DFT results

rutile-type CrO2; r²SCAN0; average volume per atom: 9.2 A^3/atom [measured: volume = 9.50 Å³/atom (diffraction)]
half-Heusler LiZnN; BLYP; average volume per atom: 10.3 A^3/atom [measured: volume = 9.67 Å³/atom (diffraction)]
CaSnSiO5 in C2/c, no. 15; AM05; average volume per atom: 12.3 A^3/atom [measured: volume = 12.17 Å³/atom (diffraction)]
FeI2 in P-3m1; vdW-DF3-opt2; average volume per atom: 29.7 A^3/atom
KAg11V4O16 in Pbca, no. 61; PBE+U; average volume per atom: 15.2 A^3/atom
ZrGeTe4 in Cmc21, no. 36; BLYP (remark: it relaxed far from the starting structure); average volume per atom: 63.5 A^3/atom [measured: volume = 29.04 Å³/atom (150 K, diffraction)]
BaZnF4 in Cmc21, no. 36; AM05; average volume per atom: 15.1 A^3/atom [measured: volume = 14.87 Å³/atom (200 K, diffraction)]
cubic Laves phase GdIr2; r²SCANh; average volume per atom: 17.9 A^3/atom [measured: volume = 17.93 Å³/atom (diffraction)]
1T-TiS2 in P-3m1; PBE+D3; average volume per atom: 18.0 A^3/atom [measured: volume = 19.14 Å³/atom (diffraction)]
CsCl-type ScAg; PET-OMat (a learned potential that was trained on PBE), at its own relaxed structure and not DFT's; average volume per atom: 20.3 A^3/atom [measured: volume = 19.86 Å³/atom (diffraction)]
Pb4Ga4GeS12 in P-421c; BEEF-vdW; average volume per atom: 25.5 A^3/atom [measured: volume = 23.43 Å³/atom (293 K, diffraction)]
skutterudite LaOs4Sb12; optB86b-vdW; average volume per atom: 24.2 A^3/atom
Nb in Im-3m; HSE06+D3; average volume per atom: 16.9 A^3/atom [measured: volume = 18.07 Å³/atom (diffraction)]
wolframite NiWO4; optB88-vdW; average volume per atom: 10.7 A^3/atom [measured: volume = 10.65 Å³/atom (diffraction)]
elpasolite Cs2NaBiCl6; r²SCAN0; average volume per atom: 32.0 A^3/atom [measured: volume = 31.87 Å³/atom (298 K, diffraction)]
PtPb in P63/mmc, no. 194; r²SCAN; average volume per atom: 22.3 A^3/atom [measured: volume = 21.49 Å³/atom (diffraction)]
claudetite (As2O3) in P21/c; vdW-DF2; average volume per atom: 17.8 A^3/atom [measured: volume = 15.74 Å³/atom (diffraction)]
CsLu7S11 in Cmce, no. 64; GGA-PBE; average volume per atom: 25.6 A^3/atom [measured: volume = 25.13 Å³/atom (293 K, diffraction)]
L12 TaRh3 in Pm-3m; revPBE+D3; average volume per atom: 14.2 A^3/atom [measured: volume = 14.38 Å³/atom (diffraction)]
ScAu2 in I4/mmm, no. 139; r²SCAN; average volume per atom: 18.3 A^3/atom
cubic SiB6; optB86b-vdW; average volume per atom: 10.1 A^3/atom [measured: volume = 10.06 Å³/atom (diffraction)]
Nb2CAs MAX phase; BEEF-vdW; average volume per atom: 14.5 A^3/atom
layered Cs3Sb2I9; GGA-PBEsol; average volume per atom: 44.4 A^3/atom [measured: volume = 46.04 Å³/atom (diffraction)]
monoclinic Ga2O3; r²SCAN+D4; average volume per atom: 10.4 A^3/atom [measured: volume = 10.44 Å³/atom (273 K, diffraction)]